Calculated properties

Rb$_{6}$ZnBr$_{8}$ (R-3) by r2SCAN+rVV10 -> enthalpy of formation -1.75 eV/atom
Hf$_{2}$TaAl (P4/mmm) by r2SCAN -> abs(C$_{Q}$) for Ta 1065 MHz, highest ν$_{NQR}$(Ta) 228 MHz, EFG V$_{zz}$ (Al) -0.27 ×10²¹ V/m², η of the EFG at Al 0.00, abs(C$_{Q}$) for Al 0.957 MHz, highest ν$_{NQR}$(Al) 0.287 MHz
Y$_{3}$Mg$_{3}$Cu$_{2}$Ag (P-62m) by r2SCAN -> elastic modulus c$_{11}$ 85.4 GPa, elastic modulus c$_{12}$ 45.4 GPa, elastic modulus c$_{13}$ 56.7 GPa, elastic modulus c$_{33}$ 74.2 GPa, elastic modulus c$_{44}$ 35.2 GPa
Cs4AgCd3F12 (I4/mmm) by r2SCAN -> net magnetic moment μ 0.00 μ_B/atom
Sc$_{5}$Se$_{7}$ (C2/m) by r2SCAN -> interband imaginary permittivity ε″ at 0.5 eV 6.6, interband imaginary permittivity ε″ at 0.75 eV 6.0, interband imaginary permittivity ε″ at 1 eV 4.9, interband imaginary permittivity ε″ at 1.25 eV 2.6, interband imaginary permittivity ε″ at 1.5 eV 1.4, interband imaginary permittivity ε″ at 2 eV 0.92
Y$_{4}$ScS$_{5}$ (I4/mmm) by r2SCAN -> fraction of daylight transmitted by a 10-nm-thick film 77 %, width of the hyperbolic region 0.00 eV, average imaginary part of the interband relative permittivity (800–2500 nm) 3.1
Ce$_{5}$AsS$_{4}$ (I4/mmm) by HSE06 -> theoretical E$_{g}$ 0.00 eV
Na$_{2}$UMo$_{2}$O$_{10}$ (P2$_{1}$2$_{1}$2$_{1}$) by r2SCAN -> volume 16.5 Å^3/atom [measured: volume 16.39 Å³/atom (diffraction)]
Y2Au2Sn (P4/mbm) by HSE06 -> theoretical E$_{g}$ 0.00 eV
ScNiRhZn (F-43m) by r2SCAN -> interband imaginary permittivity ε″ at 0.5 eV 71, interband imaginary permittivity ε″ at 0.75 eV 50, interband imaginary permittivity ε″ at 1 eV 44, interband imaginary permittivity ε″ at 1.25 eV 32, interband imaginary permittivity ε″ at 1.5 eV 21, interband imaginary permittivity ε″ at 2 eV 15
SrCd$_{2}$ (Imma) by r2SCAN -> elastic modulus c$_{11}$ 79.6 GPa, elastic modulus c$_{12}$ 12.7 GPa, elastic modulus c$_{13}$ 28.7 GPa, elastic modulus c$_{22}$ 58.2 GPa, elastic modulus c$_{23}$ 25.2 GPa, elastic modulus c$_{33}$ 54.3 GPa
LaYCo$_{3}$ (Cmcm) by r2SCAN -> worst-axis resistivity scaling figure of merit ρ$_{0}$ × λ 104 ×10⁻¹⁶ Ω m²
Cs$_{3}$GdP$_{2}$S$_{8}$ (P2$_{1}$) by r2SCAN+rVV10 -> EFG V$_{zz}$ (Gd) -9.27 ×10²¹ V/m², η of the EFG at Gd 0.21, abs(C$_{Q}$) for Gd 285 MHz, highest ν$_{NQR}$(Gd) 143 MHz
anticotunnite Li$_{2}$O by r2SCAN -> average atomic basin volume of lithium from Bader analysis 2.9 Å3, average atomic basin volume of oxygen from Bader analysis 17.0 Å3
BaYAuTeSe$_{2}$ (Cmcm) by r2SCAN+rVV10 -> centre of gravity of the occupied Te 5s states with respect to the top of the valence band -11.33 eV, n(Te 5p) per atom summed over filled states 4.8, centre of gravity of the occupied Te 5p states with respect to the top of the valence band -2.76 eV, n(Se 4p) per atom summed over filled states 4.9, centre of gravity of the occupied Se 4p states with respect to the top of the valence band -2.77 eV
Mg4Bi3 (I-43d) by r2SCAN+rVV10 -> unscreened intraband plasma energy 3.18 eV, position of the lowest plasmon resonance 13.60 eV, total solar absorptance of an opaque surface 47 %, fraction of daylight transmitted by a 10-nm-thick film 19 %, average imaginary part of the interband relative permittivity (800–2500 nm) 20